First-principles data

We ran r2SCAN on TaSbO4 (space group P-1) and found that its shear modulus is 49.4 GPa and its modulus of elasticity is 123 GPa.
We ran r2SCAN on LiZnGa (space group Pnma) and found that its N(E$_{F}$) is 0.18 per eV per atom.
When CsLiTe (space group P$\bar{6}$m2) is calculated with HSE06, the E$_{form}$ is -1.15 eV per atom.
When TiTa$_{4}$C$_{3}$ (space group R$\bar{3}$m) is calculated with r2SCAN, the density is 12.99 g cm⁻³, the cohesive energy is 8.22 eV per atom and the N(E$_{F}$) is 0.202 per eV per atom.
We ran r2SCAN on LaZn$_{2}$Al$_{2}$ (space group I4/mmm) and found that its density is 5.44 g cm⁻³, its formation energy ΔE$_{cp}$ relative to the most competing phases is -36 meV atom⁻¹, its cohesive energy is 3.32 eV per atom and its N(E$_{F}$) is 0.30 per eV per atom.
When SrSi$_{6}$N$_{8}$ (space group Imm2) is calculated with r2SCAN, the electron effective mass for density of states calculations is 2.10 m_e, the smallest principal value of the conduction-band effective mass tensor is 0.98 m_e, the m*$_{e}$ along the heaviest axis is 3.69 m_e, the vertical energy gap from the conduction band edge to the next band up is 1.25 eV, the DOS effective mass m$_{d}$* for holes is 3.67 m_e and the hole effective mass in the lightest direction is 0.82 m_e.
When Nb$_{3}$Ru$_{5}$ (space group Cmmm) is calculated with PBE, the cell volume per atom is 15.4 Å^3/atom.
We ran r2SCAN on scheelite-type LiScF$_{4}$ and found that its cell volume per atom is 10.3 Å^3/atom.
We ran r2SCAN on CdGa$_{2}$I$_{2}$Br$_{6}$ (space group P$\bar{3}$) and found that its electron effective mass m* is 0.63 m_e.
As measured, Ga2Se3 (F-43m) has a refractive index of 2.7 (Wemple-DiDomenico fit to the index from reflectance below the gap). We ran r2SCAN, of the electrons alone, at long wavelengths on beta-Ga$_{2}$Se$_{3}$ and found that its n is 2.634 and its birefringence is 0.081.
When MgBeSe$_{2}$ (space group I$\bar{4}$2d) is calculated with r2SCAN+rVV10, the cell volume per atom is 21.1 Å^3/atom.
When MnThSe$_{3}$ (space group Cmcm) is calculated with r2SCAN, averaged at 300 K, the average effective mass of holes is 0.50 m_e.